DFT-r2SCAN predicts that BaCo2Ge2 in I4/mmm has a volume of 20.2 Å³ per atom.

DFT-r2SCAN gives Y4Ir3Ga in Pmm2 a volume of 22.0 Å³ per atom.

DFT-r2SCAN predicts that NaPt2Se3 in P6_3mc has a volume of 22.9 Å³ per atom.

r2SCAN+rVV10 predicts that Na3Mn2ZrTe6 in C2/m has a volume of 27.7 Å³ per atom.

DFT-r2SCAN gives silver tantalate in P4/mbm a volume of 12.2 Å³ per atom. In the lab, AgTaO3 (R3c) shows a volume of 12.10 Å³/atom (diffraction).

DFT-r2SCAN gives LuCu6O8Br in Fm-3m a volume of 12.0 Å³ per atom.

DFT-r2SCAN predicts that CrZn6 in Fm-3m has a volume of 15.3 Å³ per atom.

r2SCAN+rVV10 predicts that C15H17NO5S2 in P2_1 has a volume of 9.6 Å³ per atom.

DFT-r2SCAN gives Ba(N3)Br in P21/m a volume of 20.8 Å³ per atom.

DFT-r2SCAN predicts that IrAgZn2 in P4/mmm has a volume of 14.5 Å³ per atom.

DFT-r2SCAN predicts that MoFe4 in I4/m has a volume of 12.4 Å³ per atom.

r2SCAN+U+rVV10 gives CsCuFe2Br8 in C2/m a volume of 32.1 Å³ per atom.

DFT-r2SCAN predicts that BaFeNiP2 in I-4m2 has a volume of 18.6 Å³ per atom.

DFT-r2SCAN gives AgAl8 in I4/mmm a volume of 16.1 Å³ per atom.

r2SCAN+rVV10 predicts that C12H11N5O2S in Pc has a volume of 9.9 Å³ per atom.

DFT-r2SCAN gives ZrGaSb in Fdd2 a volume of 20.5 Å³ per atom.